Computed values

compound, symmetry, case, lab value, method, remark, result
Ti4VCN4, R3m, -, -, GFN1-xTB (tight binding), without LO-TO splitting, maximum zone-center phonon frequency (no LO-TO splitting) 563 cm^-1
cubic cobalt aluminide (CoAl), #221, on the lattice of IrAl, unstrained CoAl (Pm-3m): bulk modulus 162 GPa, MACE-MPA-0 (machine-learned potential), -, bulk modulus 71 GPa
hexagonal MoCrTe4, #187, +0.75% shear strain between [11-20] and [1-100], -, rev-vdW-DF2, -, average nearest-neighbor distance ⟨dNN⟩ 2.708 Å; shortest Cr nearest-neighbour distance 2.678 Å; longest Cr–X distance (X = first-shell neighbor) 2.682 Å
tetragonal BST50 (BaSrTi2O6), #123, -, -, PBEsol, -, enthalpy of formation -3.4 eV/atom